Calculated properties

* Ru₄Ni₃ (C2/m): r2SCAN+rVV10 volume per atom 12.2 Å3/atom
* TiWRu3Ni3 (P-4m2): PET-OMat-S (machine-learned potential) volume per atom 13.1 Å3/atom
* CrAs₂ (Cmc2₁): PET-OMat-S (machine-learned potential) volume per atom 15.4 Å3/atom
* Ta₄Nb₂MoWCo₄ (Amm2): hybrid DFT (HSE06) volume per atom 14.8 Å3/atom
* orthorhombic GdInO₃: DFT (r2SCAN) volume per atom 13.2 Å3/atom; vs expt.: GdInO3 (P63cm): volume = 14.27 Å³/atom (273 K, diffraction)
* NiCu₂Sn₄ (C2/m): DFT (r2SCAN) volume per atom 18.9 Å3/atom
* SrMg₂O₃ (Immm): DFT (PBEsol) volume per atom 12.2 Å3/atom
* V₃Mo₂Cr₄ (P3̄m1): MACE-MPA-0 (machine-learned potential) volume per atom 13.1 Å3/atom
* Pd₅Ag₂Au₂Sn₃ (Imm2): DFT (r2SCAN) volume per atom 17.3 Å3/atom
* MgZnSi₂O₆ (C2/c): r2SCAN+D3(BJ) volume per atom 10.7 Å3/atom
* HgIn₂PbI₃Cl (Cm): DFT (PBEsol) volume per atom 33.3 Å3/atom
* Sr₃AlO (Pm3̄m): PBEsol+D3 volume per atom 26.4 Å3/atom
* Zr₂N₂Te (P6₃/mmc): DFT (PBEsol) volume per atom 16.3 Å3/atom
* CrCoNiPt (Pmmm): DFT (PBEsol) (remark: doubtful) volume per atom 11.9 Å3/atom
* Nb₄Ru₈LiIn₃ (Pm3̄m): DFT (PBEsol) volume per atom 15.3 Å3/atom
* Ta₂Co₂Al (P4/mbm): DFT (PBEsol) volume per atom 14.1 Å3/atom
* Ho₂PdZn (P4/mmm): DFT (PBEsol) volume per atom 21.2 Å3/atom
* KGeH₃ (P2₁/m): PET-OMat-S+D3(BJ) (machine-learned potential) volume per atom 16.1 Å3/atom
* Ag2Tl2S3Se (P1): DFT (r2SCAN) volume per atom 26.5 Å3/atom
* W₂CoNi₂Si₄ (Imm2): DFT (PBEsol) volume per atom 13.8 Å3/atom
* Ba₂MgSeO₆ (Fm3̄m): SevenNet-l3i5 (machine-learned potential) volume per atom 13.2 Å3/atom
* CuInSTe (Cc): DFT (r2SCAN) volume per atom 25.4 Å3/atom
* Zr₂Ir₂GaAl (Amm2): DFT (PBEsol) (remark: doubtful: it relaxed to a cell whose proportions differ from the given one's by over 8%) volume per atom 16.4 Å3/atom
* AgSO4 (I-4): DFT (PBEsol) volume per atom 13.9 Å3/atom
* SnPtS₂Se₂ (Cm): PET-MAD-S 1.6+D3(BJ) (machine-learned potential) volume per atom 22.4 Å3/atom
* Al₂SnSe (I4̄2d): DFT (PBEsol) volume per atom 26.7 Å3/atom
* La₄PdPt₃Si₄ (C2): DFT (PBEsol) volume per atom 21.6 Å3/atom
* YIr₄Ga₆ (I4̄2m): DFT (PBEsol) volume per atom 17.7 Å3/atom
* CGeSi₃ (Imm2): SOGGA volume per atom 15.7 Å3/atom
* Ti₂MoSeTe₅ (Cm): rVV10 volume per atom 26.7 Å3/atom
* NiPd₇Al₈ (R3): DFT (PBEsol) volume per atom 14.0 Å3/atom
* Ti₃Pt₂NiGe₃ (P3m1): DFT (PBEsol) volume per atom 16.4 Å3/atom